r²SCAN run on monoclinic Be₃Mn₅Co₄O₁₆ [C2] finished: net spin moment = 0.18 μB per atom
HSE06@PBE run on graphane (CH) [P3̄m1], shear strain of +4.5% between the [112̄0] and [11̄00] directions (remark: doubtful: differences from other cells or methods may come from unequal k-meshes, smearings or other settings) finished: theoretical minimum direct band gap = 4.602 eV
SevenNet-l3i5 (machine-learned potential) run on Ba2SnNbO6 [P4/mmm] finished: E_form = -2.46 eV/atom
PBE+D3 run on orthorhombic Cs₂Au₂Br₅Cl [Fmm2] finished: E_form = -1.22 eV/atom
GGA-PBEsol run on tetragonal Pb₂HfTiO₆ [P4/mmm] finished: E_form = -2.50 eV/atom
r²SCAN run on In3BP2As2 [R3m] finished: atomic volume = 23.5 A^3/atom
GGA-PBEsol run on NaLiV2Se4 [P2/m], -0.75% uniaxial strain along [001] finished: density of states within about 0.2 eV of the Fermi energy = 0.990 states/eV per atom, spin polarization around the Fermi energy = 99.70 %, highest spin moment of any atom = 1.861 μB, ΔE vs. the undeformed cell = 0.334 meV/atom, uniaxial stress (tension positive) = -0.495 GPa
GGA-PBEsol run on Zn4SSeTe2 [Cm] finished: E_form = -0.52 eV/atom
GGA-PBE run on niobium finished: compression modulus = 171 GPa [lab value: bulk modulus = 171 GPa (isothermal, diamond anvil cell XRD)]
MACE-MPA-0 (machine-learned potential) run on Tl4VSnF12 [P-3m1] finished: atomic volume = 18.0 A^3/atom
HSE06@PBE run on fluorite CdF2 [Fm-3m] finished: theoretical E_gap = 4.92 eV [lab value: band gap = 7.8 eV (an indirect gap, at an unstated temperature)]
r²SCAN run on tetragonal ZnSbAsO [P4/nmm], pressurized to 3 GPa finished: atomic volume = 16.5 A^3/atom